DFT results

formula; space group; system; functional; theoretical band gap [eV]; measured
Ba6SiGeO10; I-42m, No. 121; -; DFT-r2SCAN; 3.78; -
Hf2GeSiO8; I-4m2, No. 119; -; DFT-HSE06; 6.78; -
calcium aluminum tantalum oxide (Ca2AlTaO6); P4/mmm, No. 123; -; HSE06@PBE; 3.60; -
CuAu-ordered Ga0.5Al0.5As; P-4m2, No. 115; -; rSCAN; 1.45; -
platinum hydride (PtH4); I41md, No. 109; -; DFT-PBEsol; 2.22; -
W6MoN7; P-6m2; +2% biaxial strain in the (11-20) plane; optB86b-vdW; 0.00; -
cadmium iron oxide (CdFeO2); P4/mmm, No. 123; at 4.5 GPa; PW91+U; 0.00; -
Hf4Sn2SiGeO16; P-4m2, No. 115; -; HSE06@PBE; 5.00; -
defect chalcopyrite CdAl2S4; I-4, No. 82; (110)-plane biaxial strain: +1.2%; SCAN; 3.24; unstrained CdAl2S4 (I-4): band gap 3.82 eV (single crystal, 295 K, transmittance and reflectance)
ordered Al0.5In0.5Sb; P-4m2, No. 115; +0.75% axial strain in the [001] direction; HSE06@PBE; 1.29; -
FeAl2F9; P-3m1; -2% biaxial strain in the (0001) plane; DFT-PBE; 1.91; -
iridium tungsten oxide (IrWO5); Amm2, No. 38; uniaxially strained by +2% along [010], zero transverse strain; DFT-r2SCAN; 0.00; -
SiGe2N4; P21/m, No. 11; -; WC; 2.86; -
Li4MgZnSiGeO8; Pm; at 6 GPa; DFT-HSE06; 5.95; -
ordered Al0.75In0.25P; Amm2, No. 38; +2.25% axial strain in the [100] direction; r2SCAN+rVV10; 1.81; -
scandium yttrium oxide (ScYO3); R3c, No. 161; -; HSE03; 5.98; ScYO3 (amorphous): band gap 6.0 eV (film)